Computed values

With DFT (LDA), we obtain for MoCo2NiSi5 (Cm) a calculated bandgap energy of 0.0 eV.
With WC, we obtain for SrAgTeI (P4/nmm) (remark: doubtful: the gap is so narrow that the bands may be crossed or inverted) a calculated bandgap energy of 0.1 eV.
With r2SCANh, we obtain for trigonal AlIn2P2As (#156) ((0001) biaxial strain, ε = +0.8%) a calculated bandgap energy of 1.6 eV.
Calculations on tetragonal FePd4Mg5 (#123) with DFT-HSE06 yield a calculated bandgap energy of 0.0 eV.
With DFT-r2SCAN, we obtain for wurtzite-derived Zn2PN3 ((001) biaxial strain, ε = +2%) a calculated bandgap energy of 3.0 eV. As measured, unstrained Zn2PN3 (Cmc21) has a band gap of 3.7 eV (powder, diffuse reflectance).
With M06-SX, we obtain for orthorhombic ordered CaMgSi0.5Ge0.5 (#26) a calculated bandgap energy of 0.3 eV.
Calculations on rhombohedral InKF3 (#146) with DFT-HSE06 yield a calculated bandgap energy of 4.4 eV.
With GAM, we obtain for trigonal PtIrRaO6 (#149) a calculated bandgap energy of 0.0 eV.
With DFT-HSE06, we obtain for triclinic InAlFe3Si3 (#2) a calculated bandgap energy of 0.9 eV.
Calculations on monoclinic Ni5Te8 (#12) with DFT-PBEsol yield a calculated bandgap energy of 0.0 eV.
With N12-SX, we obtain for monoclinic C5FeO5 (#15) a calculated bandgap energy of 4.9 eV.
With MVS, we obtain for rhombohedral Ba3SiS4O (#160) a calculated bandgap energy of 3.6 eV.